HSE06 hybrid DFT gives orthorhombic Al₂NP (space group #26) (-4.5% axial strain along [010] at fixed cross-section) a theoretical minimum direct band gap of 1.819 eV.

DFT (PBEsol) predicts that Hg4Zn2S3Se3 (space group P3m1) has a lowest ω_opt(Γ) (< 0 if imaginary) of 17.59 cm^-1.

SevenNet-0 (machine-learned potential) predicts that monoclinic Sr₂Sc₃InO₈ (space group #8) (under biaxial strain of +2.25% in the (100) plane, other dimensions fixed) (remark: without LO-TO splitting) has an ω_max(Γ) of 596 cm^-1.

WC predicts that rhombohedral Ta₂MoN₃ (space group #155) has a DOS near EF (about ±0.2 eV) of 0.393 states/eV per atom.

r2SCAN+rVV10 gives kesterite-type CZGeS (+2% (100) biaxial strain) a volume per atom of 19 Å^3/atom.

DFT (PBEsol) predicts that tetragonal scheelite bismuth vanadium tetraoxide (space group #88) (-3% (110) biaxial strain) has an ε(0) of 43. Experimentally, unstrained BiVO4 (C2/c) has a static permittivity of 68 (polycrystal, microwave measurement at 5 GHz).

r2SCAN meta-GGA predicts that SnCdHgZnS4 (space group Pm) (remark: without LO-TO splitting) has an ω_max(Γ) of 319 cm^-1.

PBEsol+D4 predicts that rock-salt MgSe (space group Fm-3m) has a volume per atom of 20 Å^3/atom.

optPBE-vdW predicts that orthorhombic Ca₃SiO (space group #74) has a theoretical minimum direct band gap of 0.180 eV. Experiment gives it a band gap of 0.87 eV (powder, diffuse reflectance).

HSE03 predicts that ZrPtZn (space group Cmcm) has a DOS near EF (about ±0.2 eV) of 0.351 states/eV per atom.

r2SCAN meta-GGA predicts that orthorhombic ZnSi (space group #62) has a formation energy of 0.3 eV per atom.

r2SCAN meta-GGA gives trigonal Cr₂MoVN₄ (space group #156) (+1.6% (0001) biaxial strain) a lowest ω_opt(Γ) (< 0 if imaginary) of 156.5 cm^-1.